DFT results

Within DFT-r2SCAN, lithium metaborate (LiBO2) in No. 14 is found to have a cell volume per atom of 9.1 Å3/atom. As measured, it has a volume of 9.26 Å³/atom (diffraction).
The (1 0 0) facet of GeSiN2O in No. 4 (film thickness 4.8 Å) was studied in PBE0@PBE, where its calculated smallest direct gap equals 4.984 eV.
The (1 0 0) facet of TiMo in No. 65 (film thickness 6.3 Å) was studied in DFT (LDA), where its calculated E_gap equals 0.00 eV.
Within r2SCANh, a Ti-for-Zr substitution (TiZr) in HZO (HfZrO4) in No. 31 (substituted fraction x = 1/4) is found to have a calculated widest band gap in the vicinity of the Fermi level of 3.989 eV and a calculated energy gap between occupied and unoccupied states of 3.989 eV.
A neutral Ga-on-In antisite defect (GaIn) in In2GaP3 in No. 119 (-1% biaxial strain in the (001) plane of the ordered structure, 30-atom supercell) was studied in PBE0@PBE, where its calculated widest band gap in the vicinity of the Fermi level equals 2.234 eV and its calculated energy gap between occupied and unoccupied states equals 2.234 eV.
Within DFT-PBEsol, the (1 0 0) facet of Nb2V2CN3 in No. 44 (film thickness 5.7 Å) is found to have a surface energy σ of 3.12 J m⁻².
A sheet of Bi2Sb2Se3Te3 in C2/m (1 layer) was studied in HSE06@PBE, where its calculated smallest direct gap equals 1.349 eV.
Within DFT (LDA), a Cu-for-Sn substitution (CuSn) in Sn3PbSe4 in No. 221 (substituted fraction x = 1/12) (remark: doubtful: it includes the strain energy of another functional's geometry) is found to have an energy of substitution of 1.74 eV.
An isolated sheet of Bi4Sb2Se9 was studied in DFT-PBE, where its electron affinity equals 4.91 eV.
The (1 0 0) facet of SrBiO2I in No. 63 (film thickness 5.9 Å) was studied in DFT-PBE (remark: doubtful: it includes the strain energy of another functional's geometry), where its surface energy σ equals 0.76 J m⁻².
An isolated sheet of iron selenide (FeSe) in No. 129 (1-layer-thick film) was studied in DFT (LDA) (remark: doubtful), where its work function φ equals 4.59 eV. As measured, FeSe (P4/nmm) has a work function of 5.05 eV (on the (001) face, by laser photoemission, on a cleaved crystal).
B6P in R-3m was studied in TPSS, where its calculated widest band gap in the vicinity of the Fermi level equals 2.595 eV and its calculated energy gap between occupied and unoccupied states equals 2.595 eV. Experiment gives B6P (R-3m) a band gap of 3.4 eV (rhombohedral, 298 K, indirect).
Zr3SiGe2N8 in C2 was studied in DFT-PBE, where its harmonic average of the effective mass of holes over crystal directions equals 0.878 mₑ.
Within DFT-PBEsol, an O-for-N substitution (ON) in ε-triiron nitride (substituted fraction x = 1/6) is found to have a DOS within ~0.4 eV of EF of 0.907 states/eV per atom, a spin polarization ratio near the Fermi energy of -37.50 %, a net μ_spin per cell of 35.75 μ_B and a largest local magnetic moment (spin contribution) of 2.209 μ_B.
Within DFT-PBE, palladium (Pd) in No. 225 is found to have a cell volume per atom of 15.3 Å3/atom. Experimentally, Pd (Fm-3m) has a volume of 14.71 Å³/atom (diffraction).
The (1 1 0) facet of strontium disilicide (SrSi2) in No. 141 (film thickness 7.7 Å) was studied in PBE+D3(BJ), where its DOS within ~0.2 eV of EF equals 0.460 states/eV per atom.